DFT results

Mg2RhSi (P63/mmc, #194)
functional: DFT-r2SCAN
heat of formation: -0.58 eV per atom

Na3TeF (Pm-3m, #221)
functional: strained cells' stresses (r²SCAN+rVV10)
longitudinal modulus M passed to AMSET: 68 GPa

CdBeSe2 (I-42d, #122)
functional: DFT-r2SCAN
aa component of the lattice thermal conductivity tensor at room temperature (BTE with r2SCAN force constants): 7.65 W m⁻¹ K⁻¹
κ_lat,b (300 K, BTE, r2SCAN): 7.65 W m⁻¹ K⁻¹
phonon thermal conductivity along the c axis at room temperature from r2SCAN Boltzmann transport calculations: 6.29 W m⁻¹ K⁻¹
Λ at κ_cum/κL = 0.5 (r2SCAN phonon BTE, 300 K): 163.3 nm
Tr(κL)/3 of the isotopically pure material at room temperature (BTE, r2SCAN functional): 7.40 W m⁻¹ K⁻¹
fractional four-phonon contribution to the inverse lifetime of heat-carrying phonons at room temperature from Boltzmann transport theory at the r2SCAN level: 10.4 %

antiperovskite Ca3SnO (Pm-3m), temperature: 300
functional: DFT-HSE06
c-axis κl at room temperature obtained by solving the BTE at the HSE06 level: 6.25 W m⁻¹ K⁻¹
experiment: Ca3SnO (Pm-3m): thermal conductivity 1.7 W/(m K) (polycrystal, doped, 290 K, four-contact measurement)

Cu2CdSiSeS3 (Cm, #8)
functional: r²SCANh
average volume per atom: 19.9 Å³ per atom

Al4SiC4 (Pnma)
functional: DFT-r2SCAN
calculated min. direct gap: 1.61 eV
experiment: Al4SiC4 (hexagonal wurtzite-type Al4SiC4, P63mc): smallest direct gap 3.2 eV (phase modulated spectroscopic ellipsometry)

1T-TiTe2 (P-3m1, #164)
functional: Meep, on r²SCAN
polarization extinction ratio (PER) of the wire grid at 248 nm: 22.3 dB
wire-grid polarizer transmittance at 248 nm: 44 %

Sr2CdBr6 (P-3)
functional: r²SCAN+rVV10
heat of formation: -1.93 eV per atom

Sc5OsZn4 (R-3m, #166)
functional: DFT-r2SCAN
density: 6.25 g/cm^3
formation energy ΔEcp relative to the most competing phases: 2 meV per atom
energy of cohesion: 3.87 eV per atom
density of states at the Fermi level: 0.56 per eV per atom

Sc2Si (Pnma, #62)
functional: r²SCAN+rVV10
site magnetic moment (max.): 0.49 μB
magnetic polarization J: 0.35 T
magnitude of the spin polarisation of the Fermi-level density of states: 15 %
FM stabilisation energy against the most favourable competing order: 26 meV per magnetic atom

MoSeS (P-3m1, #164)
functional: r²SCAN+D4
compression modulus: 49 GPa

Ba2CuUO6 (I4/m, #87)
functional: DFT-r2SCAN
site magnetic moment (max.): 0.64 μB
magnetic polarization J: 0.00 T
FM stabilisation energy against the most favourable competing order: -2 meV per magnetic atom